Computed values

Compound & Symmetry & Case & Method & Result & lab value \\
\hline
La$_{2}$O$_{2}$Se & I4/mmm & gap: HSE06, wavelength: 193, period: 100, width: 30, height: 150 & r2SCAN with the gap of HSE06, with independent particles & index of refraction of the film at 193 nm 2.38; thin-film extinction coefficient (k) at λ = 193 nm 1.19 & - \\
Ga$_{4}$Zn$_{9}$Te$_{11}$ & Cm & (100) surface & r2SCAN & surface energy per unit area 0.27 J m-2 & - \\
SrC$_{3}$Br & P2$_{1}$/m & - & r2SCAN & theoretical density 4.29 g/cc; formation energy with respect to competing phases 17 meV per atom; cohesion energy 5.96 eV per atom; electronic DOS g(E$_{F}$) 0.11 per eV per atom & - \\
CrBe$_{2}$CuO$_{4}$ & P$\bar{3}$m1 & - & r2SCAN+U & E$_{f}$ -2.37 eV per atom & - \\
Ta$_{2}$Cu$_{2}$TeSe$_{3}$ & P3m1 & - & HSE06 & computed band-gap energy 0.32 eV & - \\
SnScS$_{2}$ & R$\bar{3}$m & - & r2SCAN+rVV10 & ω$_{p}$,mid/ω$_{p}$,max (principal values) 1; fraction of incident solar radiation absorbed by a flat surface 57 %; visible light transmission (VLT) at 200 nm film thickness 1 %; localised surface plasmon Q factor (−ε$_{1}$/ε$_{2}$) for 555 nm light 0.00; reflectance at 555 nm 27 %; reflectance difference between polarizations at 555 nm 22 points & - \\
ZrNb2O & P4/nmm & - & r2SCAN & total magnetic moment per atom 0.00 μB/atom & - \\
PdLi$_{2}$H$_{3}$ & C2/m & - & r2SCAN & total magnetic moment per atom 0.00 μB/atom & - \\
LaI$_{3}$ & R$\bar{3}$c & - & r2SCAN & E$_{f}$ -1.71 eV per atom & LaI3 (Cmcm): formation enthalpy -157 kcal/mol (298 K) \\
AlZnLiAs$_{2}$ & P$\bar{4}$m2 & - & HSEsol, of the electrons alone, at long wavelengths & Δn 0.036; optical refractive index 2.999 & - \\
Mn3Al2Si4 & I4/mmm & - & HSE06 & computed band-gap energy 0.00 eV & - \\
Sn2OIF & P21/m & - & r2SCAN & incompressibility 20 GPa & - \\
CoGeNb$_{2}$O$_{8}$ & C2/m & - & HSE06, on the structure from r2SCAN+U, of the electrons alone, at long wavelengths & optical refractive index 2.224; Δn 0.287 & - \\
B$_{2}$AsP & Pmn2$_{1}$ & - & HSE06 & computed E$_{g}$ (direct) 1.92 eV & - \\
Ba4Re6O19 & I23 & - & r2SCAN & modulus of rigidity 50 GPa; E-modulus 133 GPa & - \\
Ti$_{5}$SiSb$_{2}$ & I4/mcm & (100) surface & r2SCAN & work function Φ 4.21 eV & - \\
Rh$_{3}$LaO$_{6}$ & C2/m & - & r2SCAN & Debye velocity v$_{D}$ 3.31 km/s; fastest elastic wave speed in any crystal direction 6.59 km/s; lowest elastic wave velocity along any direction 2.28 km/s; Z$_{ac}$ (polycrystalline) 38.8 MRayl; amorphous limit of the lattice thermal conductivity at 300 K from the Cahill model 1.01 W/(m·K) & - \\
HfSrS$_{2}$ & P6$_{3}$/mmc & (0001) surface & r2SCAN & surface energy per unit area 0.93 J m-2 & - \\
AlPt$_{2}$O$_{2}$ & P$\bar{3}$m1 & - & r2SCAN & computed band-gap energy 0.00 eV & - \\
half-Heusler NbCoSb & F-43m & - & r2SCAN & computed band-gap energy 0.00 eV & - \\
GaSeCl & Pmn21 & - & HSE06+D3 & V/N 25.1 Å³/atom & - \\
OsTaP & Pnma & - & r2SCAN & E$_{f}$ -0.62 eV per atom & - \\
Ga(SeO4)F & Pnma & - & HSE06 & V/N 12.8 Å³/atom & - \\
Mo$_{2}$W$_{2}$TlNa$_{2}$O$_{12}$ & P$\bar{4}$m2 & - & r2SCAN & lowest of the three principal plasma energies 4.68 eV; ω$_{p}$,mid/ω$_{p}$,max (principal values) 1; fraction of incident solar radiation absorbed by a flat surface 50 %; visible light transmission (VLT) at 200 nm film thickness 7 %; localised surface plasmon Q factor (−ε$_{1}$/ε$_{2}$) for 555 nm light 0.00; reflectance at 555 nm 12 % & - \\
MgSiN2 & P41212 & - & r2SCAN+rVV10 & a-axis lattice thermal conductivity at 300 K (r2SCAN, phonon BTE) 32.01 W/(m·K); b-axis κ$_{l}$ at T = 300 K obtained by solving the BTE with the r²SCAN functional 32.01 W/(m·K); c-axis lattice thermal conductivity at 300 K from the Boltzmann transport equation with r2SCAN 44.19 W/(m·K); r2SCAN BTE mean free path Λ$_{50}$ at 50% thermal conductivity accumulation at 300 K 188.8 nm; isotopically pure average lattice thermal conductivity at 300 K (r2SCAN, BTE) 37.32 W/(m·K); four-phonon scattering fraction for heat-carrying modes at 300 K from the Boltzmann transport equation with r2SCAN 2.2 % & MgSiN2 (Pna21): thermal conductivity 21.9 W/(m K) (ceramic), thermal conductivity 23 W/(m K) (polycrystal, 300 K) \\
Nb5SiAs2 & I4/mcm & - & r2SCAN & theoretical density 8.20 g/cc; formation energy with respect to competing phases 8 meV per atom; cohesion energy 6.00 eV per atom; electronic DOS g(E$_{F}$) 0.46 per eV per atom & - \\
Li18ZnNi3Mn4(CO3)8F18 & P3 & - & harmonic phonons (r2SCAN, with PBEsol+U's Born charges) & phonon zero-point energy computed with the r2SCAN functional 85.7 meV per atom; upper limit of the r2SCAN phonon spectrum 1536 cm⁻¹; softest cell-doubling zone-boundary phonon in r2SCAN (imaginary frequencies given as negative) 16 cm⁻¹; upper-to-lower edge frequency ratio of the lowest phonon band gap (r2SCAN, 1 if no gap) 1.02 & - \\
Ag2Ni4MnFePd2(PO4)6 & C2 & - & r2SCAN+U & E$_{f}$ -1.90 eV per atom & - \\
Ga$_{8}$CoZr$_{2}$ & P4/mmm & - & r2SCAN & theoretical density 7.41 g/cc; formation energy with respect to competing phases 9 meV per atom; cohesion energy 3.97 eV per atom; electronic DOS g(E$_{F}$) 0.36 per eV per atom & - \\
CuNi$_{2}$CoSi$_{4}$ & R$\bar{3}$m & spin-orbit: if heavy & r2SCAN & logarithmic moment ω$_{log}$ of the Eliashberg spectral function at the r2SCAN level, after any spin-orbit correction 21.9 meV; λ⟨ω²⟩ (r2SCAN, with any SOC correction) 265 meV² & - \\
CuSbTe & C2/m & - & r2SCAN+rVV10 & total magnetic moment per atom 0.00 μB/atom & - \\
TiRaSe$_{3}$ & P2$_{1}$ & spin-restricted & r2SCAN+rVV10 & modulus of rigidity 14 GPa; E-modulus 37.8 GPa & - \\